1. hexagonal Rb3Sb [P63/mmc], Se substituting for Sb, 1 in 6: GGA-PBEsol substitution energy -1.09 eV
2. TaInSe2 [P-6m2]: GGA-PBEsol volume 23.0 Å³ per atom
3. PtAuSn8 [C222], (100) surface, 12.9 Å film: PET-MAD-S 1.6 (machine-learned potential) (remark: doubtful: the cells may differ in a second way, such as a distortion that only some of them made, so their differences needn't come from the stated change) surface energy 0.54 J/m²
4. MoP2 [Cmc21], (010) surface, 11.1 Å film: GGA-PBE (remark: doubtful: it includes the strain energy of another functional's geometry) surface energy 1.27 J/m²
5. ordered AlAs$_{0.5}$Sb$_{0.5}$ [P3m1, trigonal]: PET-OMAD-S (machine-learned potential) elastic constant C44 25.73 GPa, Poisson's ratio (Hill average) 0.280, Vickers hardness (empirical estimate) 4.436 GPa, longitudinal speed of sound in a polycrystal 4.893 km/s, transverse speed of sound in a polycrystal 2.705 km/s, elastic Debye temperature 303.2 K
6. chalcopyrite CuAlS2 [I-42d], neutral S vacancy, 32-atom cell, from the pure elements: GGA-PBEsol formation energy 3.49 eV
7. CrO2, (100) film, about 9 Å thick, with Se for the outermost O: GGA-PBE density of states within about 0.2 eV of the Fermi level 0.412 states/eV per atom, spin polarisation near the Fermi level 72.38 %, largest spin moment on one atom 2.430 μB
8. WC-type tantalum carbide: LDA lattice constant a 3.003 Å, lattice constant c 2.842 Å
9. MoRu intermetallic [P$\bar{6}$m2, hexagonal], (11$\bar{2}$0) surface, 9.6 Å thick film: revPBE theoretical band gap 0.00 eV [experimental value: bulk Mo0.5Ru0.5 (alloy): band gap 0 eV (a metal, no gap)]
10. NiZn intermetallic, (110) slab, approx. thickness 8 Å, Pt instead of the outermost Zn: BLYP theoretical band gap 0.00 eV
11. aluminum sulfide (Al$_{3}$S$_{4}$) [Fd$\bar{3}$m, cubic], neutral missing aluminum atom (VAl) (6-fold site), cell size N$_{atoms}$ = 56: GGA-PBEsol density of states within about 0.4 eV of the Fermi level 0.164 states/eV per atom
12. indium phosphide(110), 6.2 Å thick film: PBE+D3(BJ) ionization potential 5.02 eV [experimental value: ionisation energy 5.69 eV ((110) face, photothreshold)]
13. HfPt2S6 [P-31m], sheet, 2 layers: PBE+D3(BJ) theoretical band gap 1.22 eV
14. phosphorus [Cmce, orthorhombic], neutral phosphorus self-interstitial (P$_\text{i}$), cell size N$_{atoms}$ = 48: r²SCAN density of states within about 0.4 eV of the Fermi level 0.110 states/eV per atom
15. Heusler MnNi$_{2}$Sb: MACE-MPA-0 (machine-learned potential) volume 14.1 Å³ per atom [experimental value: volume 13.50 Å³/atom (diffraction)]
16. ordered AlP$_{0.5}$As$_{0.5}$(11$\bar{2}$0) [R3m, rhombohedral], 17.8 Å thick film: revPBE theoretical smallest direct gap 1.466 eV
17. tantalum molybdenum nitride (TaMo$_{3}$N$_{4}$), (10$\bar{1}$0) slab, approx. thickness 7 Å, C instead of the outermost N: GGA-PBEsol theoretical band gap 0.00 eV
18. ordered AlSe$_{0.25}$S$_{0.75}$ [P3m1, trigonal], lead at the aluminum position (PbAl) (site 1 of 4), 1 in every 16 substituted: PBE+D3(BJ) lattice constant a 3.613 Å, lattice constant c 15.62 Å, mean distance from the doped site to its 4 nearest neighbours 2.923 Å, change in volume per atom -0.882 %
19. ordered Ta$_{0.5}$Nb$_{0.5}$N [P$\bar{6}$m2, hexagonal], neutral missing nitrogen atom (VN) (next to 6 Ta), 32-atom simulation cell, with respect to the elemental phases: GGA-PBEsol (remark: doubtful: it includes the strain energy of another functional's geometry) formation energy 5.58 eV
20. ordered Sc$_{0.25}$Al$_{0.75}$N [Cm, monoclinic]: GGA-PBEsol lattice constant a 11.55 Å, lattice constant b 3.209 Å, lattice constant c 5.605 Å, density 3.329 g/cm³, mean distance to the nearest neighbour 1.912 Å, mean distance from Sc to its 4 nearest neighbours 2.038 Å
21. C15 ZrMo$_{2}$: LDA density of states within about 0.4 eV of the Fermi level 0.650 states/eV per atom
22. titanium tin selenide (TiSnSe$_{4}$) [P2/m, monoclinic], freestanding sheet, N = 4 layers: LDA cleavage energy 0.28 J/m²
23. AlCu intermetallic [P4/mmm, tetragonal], (110) surface, 4.0 Å thick film: r²SCAN work function 4.54 eV
24. B2 KCl [Pm-3m], (110) surface, 8.1 Å film: HSE06@PBE electron affinity 1.18 eV [experimental value: KCl (Fm-3m): electron affinity 0.6 eV (published photoelectric threshold minus luminescence-excitation gap)]
25. ordered Ge$_{0.5}$Si$_{0.5}$O$_{2}$ [Cmmm, orthorhombic], nitrogen at the oxygen position (NO) (next to 1 Ge and 2 Si), 25% N doping, +2% biaxial strain in the (001) plane ({001} in the parent tetragonal cell): AM05 net spin moment of the cell 0.994 μB, largest spin moment on one atom 0.809 μB
26. Si$_{2}$CGe [P$\bar{4}$m2, tetragonal], gallium at the silicon position (GaSi), with 6.25% gallium: GGA-PBE density of states within about 0.4 eV of the Fermi level 0.164 states/eV per atom
27. Cu2As [P4/nmm], (001) surface, 11.9 Å film: PBEsol+D3(BJ) (remark: doubtful: it includes the strain energy of another functional's geometry) surface energy 1.64 J/m²
28. Fe2CoNi [Imm2], (100) surface, 3.7 Å film: GGA-PBE density of states within about 0.2 eV of the Fermi level 1.104 states/eV per atom, spin polarisation near the Fermi level -68.73 %, largest spin moment on one atom 2.953 μB
29. Li$_{5}$In$_{4}$ intermetallic [P$\bar{3}$m1, trigonal], (11$\bar{2}$0) surface, 4.7 Å thick film: GGA-PBEsol work function 3.27 eV
30. In2GaP3 [Imm2], (010) surface, 6.1 Å film: HSE06@PBE theoretical band gap 1.26 eV
31. Ti6CN5 [P-1], O substituting for N (site 1 of 3), 1 in 10: r²SCAN density of states within about 0.4 eV of the Fermi level 0.397 states/eV per atom
32. SnGeSSe [R3m], neutral Se vacancy, 28-atom cell, from the pure elements: PET-MAD-S 1.6 (machine-learned potential) (remark: doubtful: it relaxed to a cell whose proportions differ from the given one's by over 8%) formation energy 2.23 eV